Calculated properties

## Ti<sub>2</sub>SiGeO<sub>8</sub> (Imm2, orthorhombic)
GW (G0W0 from PBE) results
computed minimum direct band gap: 3.138 eV

## Al<sub>3</sub>InAs<sub>4</sub> (P-43m, cubic), +0.75% uniaxial strain parallel to [001]
GLLB-SC results
computed minimum direct band gap: 2.102 eV

## Al<sub>3</sub>Ga<sub>3</sub>In<sub>2</sub>N<sub>8</sub> (Pm, monoclinic)
HSE06@PBE results
computed minimum direct band gap: 2.268 eV

## Zn3SSeTe (Cm), -2.4% uniaxial strain along [010], other dimensions held
TPSS results
computed minimum direct band gap: 1.133 eV

## Ga6AlN7 (C2/m), +0.5% biaxial strain in the (100) plane
HSE06@PBE results
computed minimum direct band gap: 2.033 eV

## Ga<sub>3</sub>As<sub>2</sub>Sb (Cm, monoclinic)
r²SCAN results
computed minimum direct band gap: 0.473 eV

## chalcopyrite AgGaS2 (I-42d)
r²SCAN results
computed minimum direct band gap: 1.539 eV
measured: band gap = 2.76 eV (chalcopyrite)

## InGa3N4 (P3m1)
LDA results
computed minimum direct band gap: 0.574 eV
measured: InGa3N4 (alloy, P63mc): band gap = 2.55 eV (film, 105 nm, 295 K, optical transmission)

## Al<sub>4</sub>PSb<sub>3</sub> (Pmm2, orthorhombic), (001) plane strained biaxially by +2%
PBE0 results
computed minimum direct band gap: 1.976 eV

## Mo<sub>3</sub>WS<sub>8</sub> (P-6m2, hexagonal)
HSE06@PBE results
computed minimum direct band gap: 2.092 eV

## AlGaO<sub>3</sub> (R3c, rhombohedral), (0001) plane strained biaxially by +1.2%
PBEsol results
computed minimum direct band gap: 3.774 eV
measured: AlGaO3 (alloy, R-3c): band gap = 6.45 eV (film, XPS energy-loss onset)

## ZnCl2 (R-3m), at 1 GPa
HSE06@PBE results
computed minimum direct band gap: 5.776 eV

## PbF<sub>2</sub> (P2<sub>1</sub>2<sub>1</sub>2<sub>1</sub>, orthorhombic), shear strain of +6.75% between the [100] and [010] directions
B3LYP results
computed minimum direct band gap: 5.921 eV
measured: unstrained PbF2 (Fm-3m): band gap = 5.84 eV (298 K, reflectance)

## Ta<sub>2</sub>O<sub>5</sub> (Cmmm, orthorhombic), (010) plane strained biaxially by -0.5%
HSE06@PBE results
computed minimum direct band gap: 4.667 eV
measured: unstrained Ta2O5 (Amm2): band gap = 4.0 eV (powder, diffuse reflectance)

## TiPbO<sub>3</sub>, 2D sheet
PBEsol+U results
remark: doubtful
computed minimum direct band gap: 3.364 eV

## TiZr<sub>2</sub>Pb<sub>3</sub>O<sub>9</sub> (Pm, monoclinic), (001) plane strained biaxially by -1%
PBE results
computed minimum direct band gap: 2.736 eV